Calculated properties

At the DFT-PBEsol level, In$_{3}$NAs$_{2}$ (P3m1) (-2% biaxial strain parallel to (10$\bar{1}$0)) (remark: without LO-TO splitting) shows a highest phonon wavenumber at q = 0 (without LO–TO splitting) of 496 cm⁻¹.
At the DFT (r2SCAN) level, VSi$_{2}$ (Fddd) (at the lattice parameters of TiSi$_{2}$) (remark: without LO-TO splitting) shows a highest phonon wavenumber at q = 0 (without LO–TO splitting) of 402 cm⁻¹.
According to DFT-PBEsol, PdP2O6 (Pmna) (+3% uniaxial strain along [100], other dimensions held) (remark: without LO-TO splitting) has a highest phonon wavenumber at q = 0 (without LO–TO splitting) of 1159 cm⁻¹.
At the DFT-PBEsol level, MnGa$_{2}$Sn$_{6}$ (P$\bar{6}$2m) (remark: not the ground state; without LO-TO splitting) shows a highest phonon wavenumber at q = 0 (without LO–TO splitting) of 198 cm⁻¹.
According to DFT (r2SCAN), chalcopyrite MgSiN$_{2}$ (I$\bar{4}$2d) (remark: without LO-TO splitting) has a highest phonon wavenumber at q = 0 (without LO–TO splitting) of 887 cm⁻¹. Measurements on MgSiN2 (wurtzite-derived orthorhombic, Pna21) find a highest zone-centre phonon of 1026 cm⁻¹ (powder, Raman).
According to DFT-PBEsol, RbHS (I4/m) (remark: without LO-TO splitting) has a highest phonon wavenumber at q = 0 (without LO–TO splitting) of 2296 cm⁻¹.
According to DFT (r2SCAN), Sr$_{3}$SnO$_{4}$ (Amm2) (remark: without LO-TO splitting) has a highest phonon wavenumber at q = 0 (without LO–TO splitting) of 481 cm⁻¹.
According to SevenNet-l3i5 (machine-learned potential), BaZrPb$_{2}$O$_{6}$ (P4mm) (remark: doubtful: it relaxed to a cell whose proportions differ from the given one's by over 8%; without LO-TO splitting) has a highest phonon wavenumber at q = 0 (without LO–TO splitting) of 668 cm⁻¹.
According to DFT-PBEsol, IrPdCuGa (F$\bar{4}$3m) (biaxially strained by +2% in the (001) plane, cell otherwise fixed) (remark: without LO-TO splitting) has a highest phonon wavenumber at q = 0 (without LO–TO splitting) of 199 cm⁻¹.
At the PET-OMat-S (machine-learned potential) level, FePt$_{2}$Hg (P4/mmm) (remark: without LO-TO splitting) shows a highest phonon wavenumber at q = 0 (without LO–TO splitting) of 243 cm⁻¹.
According to DFT-PBEsol, NaLi2BrI2 (I4/mmm) (at 4 GPa) (remark: without LO-TO splitting) has a highest phonon wavenumber at q = 0 (without LO–TO splitting) of 237 cm⁻¹.
According to DFT (r2SCAN), CdZn$_{3}$O$_{4}$ (P$\bar{4}$m2) (remark: without LO-TO splitting) has a highest phonon wavenumber at q = 0 (without LO–TO splitting) of 539 cm⁻¹.
At the DFT (r2SCAN) level, Cu$_{2}$HgPbS$_{4}$ (I$\bar{4}$2m) (remark: without LO-TO splitting) shows a highest phonon wavenumber at q = 0 (without LO–TO splitting) of 296 cm⁻¹.
According to PET-MAD-S 1.6 (machine-learned potential), α′-Ag$_{3}$In (remark: without LO-TO splitting) has a highest phonon wavenumber at q = 0 (without LO–TO splitting) of 145 cm⁻¹.
According to DFT (r2SCAN), Ga$_{3}$Al$_{2}$AsSb$_{4}$ (R3m) (remark: without LO-TO splitting) has a highest phonon wavenumber at q = 0 (without LO–TO splitting) of 332 cm⁻¹.
According to MACE-MPA-0 (machine-learned potential), Cs$_{2}$ScO$_{6}$Cl (Fm$\bar{3}$m) (remark: without LO-TO splitting) has a highest phonon wavenumber at q = 0 (without LO–TO splitting) of 300 cm⁻¹.